| Compound | Space group | System | Method | Result | observed |
|---|---|---|---|---|---|
| CuIr3Sc4Ba | P4/nmm, No. 129 | - | DFT-r2SCAN | energy of formation -0.79 eV per atom | - |
| VAlAc2O6 | Fm-3m, No. 225 | - | DFT-HSE06 | largest atomic moment 1.49 μB; magnetisation 0.00 T; lead of parallel spins over the best other order -10 meV per magnetic atom | - |
| Ac3TlO6 | R-3, No. 148 | - | DFT-r2SCAN | net moment 0.00 μB per atom | - |
| (1 1 1)-oriented Bi2NaOS2Cl surface | P4/nmm, No. 129 | - | r²SCAN+rVV10 | surface energy 0.43 J/m² | - |
| (1 1 3)-oriented Cu2La4Te3 surface | C2/m, No. 12 | - | DFT-r2SCAN | work function 2.73 eV | - |
| Rh3Zn2P | P4132 | - | DFT-r2SCAN | density 9.17 g/cm³; energy above competing phases 125 meV/atom; cohesive energy 4.27 eV/atom; states at Fermi level 0.19 per eV per atom | - |
| Hf2Sc6Mg3Te16 | R3m, No. 160 | - | r²SCAN+rVV10 | volume 31.6 Å³ per atom | - |
| Cd2Si2SbAs3 | C2, No. 5 | - | DFT-r2SCAN | energy of formation -0.14 eV per atom | - |
| MgLi5NaTe4 | Pmmn, No. 59 | - | optB86b-vdW | volume 26.6 Å³ per atom | - |
| ZrY2N3 | P63/mmc, No. 194 | - | DFT-r2SCAN | shear modulus 129 GPa; Young's modulus 317 GPa | - |
| MgAs2O6 | C2/c | (100) surface | DFT-r2SCAN | surface energy 0.71 J/m² | - |
| Ag2MgSnS4 | I-4 | - | r²SCAN+rVV10 | density 4.29 g/cm³; energy above competing phases 28 meV/atom; cohesive energy 3.64 eV/atom | - |
| Pt2TaTi | P4/mmm, No. 123 | spin-restricted | DFT-r2SCAN | density 16.40 g/cm³; cohesive energy 6.80 eV/atom; states at Fermi level 0.758 per eV per atom | - |
| ZnCdCu4Ge2O8 | P2/c, No. 13 | - | HSEsol | calculated band gap with spin-orbit coupling 1.92 eV; density 6.41 g/cm³; energy above competing phases 22 meV/atom | - |
| SnNi2NaTe2 | P63/mmc, No. 194 | - | DFT-r2SCAN | volume 21.6 Å³ per atom | - |
| Be8Se9 | Cm, No. 8 | - | a learned potential, on slabs that it relaxed and DFT didn't | mean surface energy of the equilibrium shape, from slabs that a learned potential relaxed and DFT didn't 0.49 J/m²; share of the equilibrium shape on its main form of face, from slabs that a learned potential relaxed and DFT didn't 57 %; flatness of the equilibrium shape, from slabs that a learned potential relaxed and DFT didn't 2.35; elongation of the equilibrium shape, from slabs that a learned potential relaxed and DFT didn't 1.47; sphericity of the equilibrium shape, from slabs that a learned potential relaxed and DFT didn't 0.75 | - |
| (0 0 1)-oriented Co2FeB surface | Pnma, No. 62 | - | DFT-r2SCAN | work function 4.57 eV | - |
| ilmenite-type SnZnO3 | R-3, No. 148 | - | DFT-HSE06 | net moment 0.00 μB per atom | - |
| Cs3AsS4 | Pnma | (021) surface | r²SCAN+rVV10 | surface energy 0.32 J/m² | - |
| Sn4In8Zn3TcSb16 | P-4m2, No. 115 | - | r²SCAN+rVV10 | shear modulus 21 GPa; Young's modulus 56 GPa | - |
| zeta-V2O5 | C2/m | - | r²SCAN+rVV10 | volume 12.2 Å³ per atom | V2O5 (Pmmn): volume = 12.65 Å³/atom (diffraction) |
| Ti2LaNaO6 | R32, No. 155 | - | DFT-HSE06 | volume 11.4 Å³ per atom | - |
| Nb5BiO15 | P-1, No. 2 | - | DFT-r2SCAN | shear modulus 57 GPa; Young's modulus 155 GPa | - |
| (0001)-oriented Zr6O2N surface | P-31m, No. 162 | - | DFT-r2SCAN | work function 3.83 eV | - |
| Zn3TaN4 | Pmn21 | - | DFT-r2SCAN | volume 12.4 Å³ per atom | - |
| Co5Sr2RbGe5 | P4/nmm, No. 129 | - | r²SCAN+rVV10 | density 5.83 g/cm³; energy above competing phases 47 meV/atom; cohesive energy 4.12 eV/atom; states at Fermi level 0.38 per eV per atom | - |
| hexagonal La2O3 | P-3m1 | (0001) surface | DFT-r2SCAN | ionization potential 5.71 eV | - |
| SnRbP | P63mc, No. 186 | - | the study of doping limits (r²SCAN, against HSE06's band edges) | p-type doping limit above the valence-band top -0.79 eV; n-type doping limit below the conduction-band bottom 0.05 eV | - |
| (0 1 0)-oriented TaBiO4 surface | Pnna, No. 52 | - | DFT-r2SCAN | ionization potential 5.59 eV | - |
| Sc2Au4PtMgO8 | C2/m, No. 12 | oxygen vacancy defect (Vac_O) | the study of a defect in HSE06 (with r²SCAN's lattice and size correction) | defect's acceptor level by HSE06, above the valence-band top 1.11 eV; distance of the O vacancy's deepest level from a band edge, by HSE06 0.81 eV | - |
| Nb7Mo2C8 | C2/m | - | DFT-r2SCAN | energy of formation -0.52 eV per atom | - |
| CsNd2CuSe4 | C2/m | - | DFT-HSE06 | volume 29.7 Å³ per atom | - |